Simulation summary

Formula	Space group	System	Functional	Remark	Result	expt.
ScSiSe3	R-3	-	SevenNet-0+D3(BJ) (machine-learned potential)	-	average volume per atom 24 Å³ per atom	-
ordered HgSn0.5Si0.5P2	I-4, tetragonal	in the Hg2GeSiP4 lattice	PET-OMAD-S+D3(BJ) (machine-learned potential)	-	bulk modulus 108 GPa	-
CaCrF5	Immm	-	DFT (r2SCAN)	-	maximum spin magnetic moment on a single atom 2.833 μ_B	-
Ta7Co6	R-3m, rhombohedral	+1% uniaxial strain parallel to [0001]	DFT (r2SCAN)	-	cell length a 4.921 angstrom; lattice parameter c 26.30 angstrom; volumetric mass density 14.63 g/cc; mean distance to the closest neighbouring atom 2.548 angstrom; shortest Co nearest-neighbour distance 2.405 angstrom; largest Co–ligand distance in the first coordination shell 3.006 angstrom	-
LaPdCuZn	R3m, rhombohedral	-	hybrid DFT (HSE06)	-	bulk modulus 73 GPa	-
TiW2Mn	P4/nmm	-	LAK	-	formation energy from the elements 0.1 eV atom⁻¹	-
LaZr2Pb	Cmcm, orthorhombic	in the LaZr2Sn lattice	r2SCAN+SOC	-	electronic DOS in a window of about ±0.2 eV centered on the Fermi energy 0.880 states/eV per atom	-
RaAs2O6	P-31m, trigonal	+2.4% uniaxial strain parallel to [1-100]	DFT (PBEsol)	-	E_strained − E_unstrained 4.156 meV per atom; tension-positive uniaxial stress 4.113 GPa	-
ScCoC2	P4/nmm, tetragonal	-	WC	-	electronic DOS in a window of about ±0.2 eV centered on the Fermi energy 0.176 states/eV per atom	-
InSb3STe5	Cm, monoclinic	-	DFT-LDA	doubtful: it includes the strain energy of another functional's geometry	formation energy from the elements -0.2 eV atom⁻¹	-
BaSrAu3	Amm2, orthorhombic	at p = 6 GPa	SCAN	-	electronic DOS in a window of about ±0.2 eV centered on the Fermi energy 0.416 states/eV per atom	-
MoSi2-type Ti2Pd	-	-	DFT (r2SCAN)	-	cell length a 3.104 angstrom; lattice parameter c 9.946 angstrom; volumetric mass density 7.008 g/cc; mean distance to the closest neighbouring atom 2.735 angstrom; shortest Pd nearest-neighbour distance 2.735 angstrom; largest Pd–ligand distance in the first coordination shell 2.735 angstrom	a = 3.09, c = 10.054 Å (X-ray powder diffraction)